At the DFT-PBE level, AgSb3 [Pm-3m] shows a theoretical bandgap energy of 0.00 eV.

According to hybrid DFT (HSE06), In1 P6 Sc2 Y3 [P3m1, no. 156] has a theoretical bandgap energy of 0.00 eV.

At the AM05 level, rocksaline MgMoN2 shows a theoretical bandgap energy of 0.82 eV.

At the DFT (r2SCAN) level, Te1 Zn1 [F-43m, no. 216] ((001) in-plane biaxial strain of +2%) shows a theoretical bandgap energy of 1.59 eV. When unstrained Te1 Zn1 (zincblende, F-43m) is measured, the band gap is 2.28 eV (300 K).

At the hybrid DFT (HSE06) level, Cl4 K2 Pd1 [P4/mmm, no. 123] shows a theoretical bandgap energy of 3.13 eV. In experiments on it, the optical gap is 1.83 eV (single crystal, 8 K, optical absorption).

At the revPBE level, ordered Ta1.6Nb0.4C [C2/m, no. 12] (+3% [100] uniaxial strain) shows a theoretical bandgap energy of 0.00 eV.

At the HSE06@PBE level, Mg2 O4 Si1 [P-3m1, no. 164] shows a theoretical bandgap energy of 6.60 eV. In the lab, Mg2 O4 Si1 (forsterite, Pnma) shows a band gap of 8.4 eV (single crystal).

At the HSE06@PBE level, O5 Sb1 Ta1 [Pm, no. 6] (+3.6% strain along the [010] axis, no transverse cell relaxation) shows a theoretical bandgap energy of 2.15 eV.